First-principles data

trigonal GaAlSb2 in P3m1 ((11-20)-plane biaxial strain: -4.5%, cell clamped out of plane) was studied in rSCAN, where its calculated minimum direct band gap equals 0.394 eV.
zinc-blende SiGe (shear strain of +5.4% between the [110] and [001] directions) was studied in GW (G0W0@PBE), where its calculated minimum direct band gap equals 1.955 eV.
Within GLLB-SC, trigonal Cd4HgTe5 in P3m1 is found to have a calculated minimum direct band gap of 0.643 eV. Experimentally, Cd4HgTe5 (alloy, F-43m) has a band gap of 1.05 eV (300 K, optical transmission).
Within r²SCAN0, Li3LaBi2 in P-3m1 (-1% biaxial strain in the (0001) plane) is found to have a calculated minimum direct band gap of 1.853 eV.
Within PBEsol, cubic Ba2InNbO6 in Fm-3m is found to have a calculated minimum direct band gap of 3.682 eV.
GaNbC2 in P63mc (on the lattice of GaVC2) was studied in PBE, where its calculated minimum direct band gap equals 1.011 eV.
Within GW (G0W0@PBE), orthorhombic Sc3AlN4 in Cmmm is found to have a calculated minimum direct band gap of 0.984 eV.
Within PBEsol, zinc-blende HfC (external pressure of 8 GPa) is found to have a calculated minimum direct band gap of 0.196 eV.
Within HSE06@PBE, rhombohedral BeZnSe2 in R3m is found to have a calculated minimum direct band gap of 3.408 eV.
β-GaSe in P63/mmc was studied in LDA, where its calculated minimum direct band gap equals 0.761 eV. In experiments on it, the smallest direct gap is 1.97 eV (powder, diffuse reflectance).
wurtzite GaN in P63mc (+1% biaxial strain in the (0001) plane, other dimensions held) was studied in GW (G0W0@PBE), where its calculated minimum direct band gap equals 2.943 eV. When unstrained GaN (P63mc) is measured, the band gap is 3.39 eV (300 K).
Within GLLB-SC, monoclinic Mg3Al2N4 in C2/c is found to have a calculated minimum direct band gap of 4.942 eV.
Within PBE, orthorhombic SiO2 in Fddd is found to have a calculated minimum direct band gap of 5.522 eV. Measurements on SiO2 (P42/mnm) find an optical gap of 8.75 eV (single crystal, 290 K, optical absorption threshold).
Within PBE, rhombohedral Al3Ga2P5 in R3m is found to have a calculated minimum direct band gap of 1.998 eV.
Within HSE06, tetragonal TiO2 in I41/amd (fixed HfO2 cell) is found to have a calculated minimum direct band gap of 3.455 eV. When unstrained TiO2 (anatase, I41/amd) is measured, the smallest direct gap is 3.5 eV.
tetragonal MgSnN2 in I-42d was studied in PBEsol, where its calculated minimum direct band gap equals 1.023 eV. Experiment gives MgSnN2 (alloy, Fm-3m) a band gap of 2.3 eV.
Within GLLB-SC, GaAl2N3 in Pm (+0.5% uniaxial strain along [010]) is found to have a calculated minimum direct band gap of 4.786 eV. As measured, GaAl2N3 (alloy, P63mc) has a band gap of 4.87 eV (film, optical transmittance and reflectance).
GaAs ((001) in-plane biaxial strain of +1%) was studied in r²SCAN0, where its calculated minimum direct band gap equals 1.635 eV. Experimentally, unstrained GaAs (sphalerite, F-43m) has a band gap of 1.43 eV (at Γ).
baddeleyite-type TaNO was studied in SCAN, where its calculated minimum direct band gap equals 2.487 eV. In experiments on TaNO (P21/c), the smallest direct gap is 2.67 eV (powder, optical).
Within LDA, laffittite (AgHgAsS3) is found to have a calculated minimum direct band gap of 1.179 eV. Experimentally, it has a band gap of 1.9 eV (powder).
Within HSE06@PBE, NaHgAs3O6 in R3 is found to have a calculated minimum direct band gap of 3.062 eV.
Within PBE, tetragonal BaSrHf2O6 in P4/mmm (-1% strain applied along the [110] axis) (remark: doubtful: the cells may differ in a second way, such as a distortion that only some of them made, so their differences needn't come from the stated change) is found to have a calculated minimum direct band gap of 3.942 eV.
Within GW (G0W0@PBE), thortveitite (Sc2Si2O7) in C2/m is found to have a calculated minimum direct band gap of 7.391 eV.
trigonal Ga2AlN3 in P3m1 ((11-20) in-plane biaxial strain of +2%) was studied in HSE06@PBE, where its calculated minimum direct band gap equals 3.369 eV. Experimentally, Ga2AlN3 (alloy, P63mc) has a band gap of 4.09 eV (film, photoluminescence peak).
Within LDA, MgZnSe2 in P3m1 is found to have a calculated minimum direct band gap of 1.587 eV.
LaYGa2O6 in P4/mmm was studied in LDA, where its calculated minimum direct band gap equals 3.438 eV.
fluorite CeO2 (+1.5% strain applied along the [111] axis) was studied in PBE, where its calculated minimum direct band gap equals 1.923 eV. Experimentally, unstrained CeO2 (fluorite, Fm-3m) has a smallest direct gap of 3.37 eV (powder, diffuse reflectance).
orthorhombic SrBiCuS3 in Cmcm was studied in HSEsol, where its calculated minimum direct band gap equals 2.442 eV.
2H-WTe2 in P63/mmc ((0001) in-plane biaxial strain of -1.5%) was studied in PBE0@PBE, where its calculated minimum direct band gap equals 2.350 eV.
rhombohedral GaInN2 in R-3m was studied in PBE, where its calculated minimum direct band gap equals 0.512 eV. In the lab, In0.5Ga0.5N (alloy, wurtzite, P63mc) shows a band gap of 1.75 eV (film, 295 K, optical absorption).
orthorhombic Ga2BP3 in Imm2 (external pressure of 5 GPa) was studied in PBE0@PBE, where its calculated minimum direct band gap equals 2.553 eV.
LiAgH2O2 in Pma2 was studied in r²SCAN+D3(BJ), where its calculated minimum direct band gap equals 2.296 eV.